Calculated properties

tetragonal Ru2Sc3Si in P4/mmm / HSE06 hybrid DFT / lowest zone-centre optic mode frequency (negative when imaginary): 127.7 cm⁻¹
tetragonal HgMgS2 in I-42d / PBEsol+D3(BJ) / cell volume per atom: 23.5 Å^3/atom
orthorhombic Ni3Rh2 in Immm, (100)-plane biaxial strain: -0.5% / r2SCAN meta-GGA / cell length a: 2.616 Å / lattice constant b: 3.587 Å / cell length c: 12.80 Å / mass per unit volume: 10.55 g/cc / mean nearest-neighbour distance: 2.525 Å / shortest Ni nearest-neighbour distance: 2.514 Å
Sc2CdO4 in R3m / AM05+U / reciprocal of the direction-averaged inverse hole effective mass: 1.453 m_e
bismuthinite (Bi2S3), under +2.4% shear between [010] and [100] / rVV10 / total energy per atom referenced to zero strain: 0.256 meV per atom / shear stress: 0.131 GPa
trigonal Cd5MgSe3Te3 in P3m1 / r2SCAN meta-GGA / lowest zone-centre optic mode frequency (negative when imaginary): 19.47 cm⁻¹ / Tr(κ_L)/3 at 300 K: 3.861 W m⁻¹ K⁻¹ / average κ_L at 300 K (isotopically pure): 3.923 W m⁻¹ K⁻¹
Ba2MnTeO6 in Fm-3m / DFT-LDA (remark: not the ground state) / largest atomic spin magnetic moment: 4.309 Bohr magnetons; vs measured: ordered moment 4.34 μB (for Mn, 2.1 K, neutron powder diffraction)
AuInS2 in P42/m / HSE06 hybrid DFT / calculated E_g^dir: 4.022 eV
tetragonal NiPdPt8 in P4/m, under biaxial strain of +1.6% in the (001) plane, other dimensions fixed / r2SCAN meta-GGA / mean nearest-neighbour distance: 2.742 Å / shortest Pt nearest-neighbour distance: 2.727 Å / longest center-to-vertex distance in the Pt coordination polyhedron: 2.869 Å
TaRu5Si4 in P4/mmm, +1.5% biaxial strain in the (110) plane / GGA-PBEsol / lowest zone-centre optic mode frequency (negative when imaginary): 31.71 cm⁻¹
monoclinic GeSiSn2 in C2, [100] axis strained uniaxially by +2.4% / r2SCAN meta-GGA / lowest zone-centre optic mode frequency (negative when imaginary): 59.49 cm⁻¹
trigonal Au3Nb2V2 in P3m1 / DFT-LDA (remark: not the ground state; doubtful: it includes the strain energy of another functional's geometry) / mixing enthalpy with respect to P6/mmm Nb4Au3 and P6/mmm V4Au3: 24.85 meV per atom
triclinic AsIn6N2P2Sb in P1 / r2SCAN meta-GGA / enthalpy of formation: -0.13 eV per atom
NiIn2S4 in C2/m / HSE12 / net magnetic moment μ: 0.00 μB/atom
cubic AuCuDy2 in Fm-3m, under +4.5% shear between [110] and [001] / GGA-PBEsol / net magnetic moment μ: 2.36 μB/atom
SnSi6C in Cm / BEEF-vdW / enthalpy of formation: 0.23 eV per atom
NaBiTi2O6 in Pmm2 / GGA-PBEsol (remark: doubtful: it relaxed to a cell whose proportions differ from the given one's by over 8%; without LO-TO splitting) / highest optical phonon frequency at Γ: 782 cm⁻¹
trigonal Ge9Si7 in P3m1 / HSE06 hybrid DFT / enthalpy of formation: 0.03 eV per atom
BrH4N phase III, [100] axis strained uniaxially by -0.75% / PBEsol+D3 / calculated band gap: 4.79 eV
Ba2Mg in I4/mmm / GGA-PBEsol / mass per unit volume: 3.568 g/cc / mean nearest-neighbour distance: 3.684 Å / cell length a: 4.328 Å / cell length c: 14.86 Å / ⟨d⟩ from the Mg site to its 8 NNs: 3.684 Å
tetragonal AgIn2Zr in P4/mmm / HSE06 hybrid DFT / Θ_D (elastic): 291.9 K
KSnAlF6 in P1 / SG4 / average high-frequency dielectric constant: 2.500 / directionally averaged long-wavelength refractive index: 1.581
monoclinic B2GeP2Si3 in C2 / r²SCAN+SOC (remark: doubtful: it includes the strain energy of another functional's geometry) / enthalpy of formation: -0.16 eV per atom
orthorhombic HfNb4 in Fmmm / PET-MAD-S 1.6 (machine-learned potential) / highest Γ-point phonon frequency of the simulation cell: 190.7 cm⁻¹
Cs2SnGeF2Br4 in Pm / GGA-PBEsol / calculated band gap: 2.62 eV
InGaP2 in P3m1, at 1.5 GPa / GGA-PBEsol / calculated E_g^dir: 0.691 eV; vs measured: Ga0.5In0.5P (alloy, F-43m) at ambient pressure: band gap 1.9 eV (298 K, direct, random alloy (disordered Ga/In))
rhombohedral Cl6GeK2Sr in R3 / GGA-PBEsol / enthalpy of formation: -1.81 eV per atom
cubic As4Ba3Na4Sr in P-43m / GGA-PBEsol / reciprocal of the direction-averaged inverse hole effective mass: 1.061 m_e / arithmetic mean of the Voigt and Reuss shear moduli: 12.38 GPa / E_VRH: 32.49 GPa / highest Γ-point phonon frequency of the simulation cell: 169.1 cm⁻¹ / mixing enthalpy with respect to F-43m NaSrAs and F-43m NaBaAs: 3.753 meV per atom / polycrystalline Poisson's ratio ν (Hill average): 0.312
tetragonal In2Ni3PdZr2 in P-4m2 / GGA-PBEsol / calculated band gap: 0.00 eV
α-SiZr in Pnma / HSE06 hybrid DFT / mean density of states in a window of roughly ±0.4 eV centred on E_F: 0.232 states/eV per atom
trigonal Eu2O2Se in P-3m1, [11-20] axis strained uniaxially by -1% / SevenNet-l3i5 (machine-learned potential) / cell volume per atom: 19.4 Å^3/atom
monoclinic Cl2CsCu2I in P21/m / GGA-PBEsol / lowest zone-centre optic mode frequency (negative when imaginary): 31.18 cm⁻¹ / average high-frequency dielectric constant: 3.849 / directionally averaged long-wavelength refractive index: 1.962